Task: estimate the r2SCAN meta-GGA result for EuPt2 in Fd-3m.
Answer: spontaneous magnetization 1.41 T and spin polarisation at the Fermi level 37 %
Experimentally, EuPt2 (Fd-3m) has a net moment of 2.33 μB/atom (by magnetisation measurements, on a single crystal).

Q: What does r2SCAN meta-GGA give for Sn4VTi in I4/mcm?
A: The spontaneous magnetization is 0.069 T and the spin polarisation at the Fermi level is -56 %.

Q: What does r2SCAN meta-GGA give for Ni12MnCr3 in P4/mmm?
A: The spontaneous magnetization is 0.96 T and the spin polarisation at the Fermi level is 19 %.

Q: What does r2SCAN+U+rVV10 give for CsHgFe2Cl8 in C2?
A: The spontaneous magnetization is 0.30 T and the spin polarisation at the Fermi level is -100 %.

Q: What does r2SCAN meta-GGA give for Ni2IrGa in P4/mmm?
A: The spontaneous magnetization is 0.25 T and the spin polarisation at the Fermi level is -19 %.

Q: What does r2SCAN meta-GGA give for MgP3O9 in Cc?
A: The spontaneous magnetization is 0.071 T.

Task: estimate the r2SCAN+U result for V2O(PO4) in I41/amd.
Answer: spontaneous magnetization 0.65 T and spin polarisation at the Fermi level 100 %
In the lab, VP0.5O2.5 (alloy, C2/c) shows a saturation moment per atom of 0.0675 μB (2 K, magnetisation).

Q: What does r2SCAN meta-GGA give for AuIr5Sc6 in Cmmm?
A: The spontaneous magnetization is 0.023 T and the spin polarisation at the Fermi level is 10 %.

Task: estimate the r2SCAN+rVV10 result for VPd3Se4 in P-43m.
Answer: spontaneous magnetization 0.066 T and spin polarisation at the Fermi level 29 %

Task: estimate the r2SCAN meta-GGA result for CrAs3 in Im-3.
Answer: spontaneous magnetization 0.43 T and spin polarisation at the Fermi level -86 %

Q: What does r2SCAN meta-GGA give for KSr3PtO6 in R-3c?
A: The spontaneous magnetization is 0.071 T and the spin polarisation at the Fermi level is -96 %.

Task: estimate the r2SCAN meta-GGA result for BiSn3Ti12 in Pmmm.
Answer: spontaneous magnetization 0.53 T and spin polarisation at the Fermi level -27 %

Q: What does r2SCAN+U give for Re3UCs2O12 in R-3m?
A: The spontaneous magnetization is 0.11 T and the spin polarisation at the Fermi level is 8 %.

Task: estimate the r2SCAN meta-GGA result for FeZr6Te2 in P-62m.
Answer: spontaneous magnetization 0.080 T and spin polarisation at the Fermi level -4 %

Q: What does r2SCAN meta-GGA give for Mn3Cr13 in Amm2?
A: The spontaneous magnetization is 0.045 T and the spin polarisation at the Fermi level is 12 %.

Task: estimate the r2SCAN meta-GGA result for YFe6Al6 in Immm.
Answer: spontaneous magnetization 0.78 T and spin polarisation at the Fermi level 5 %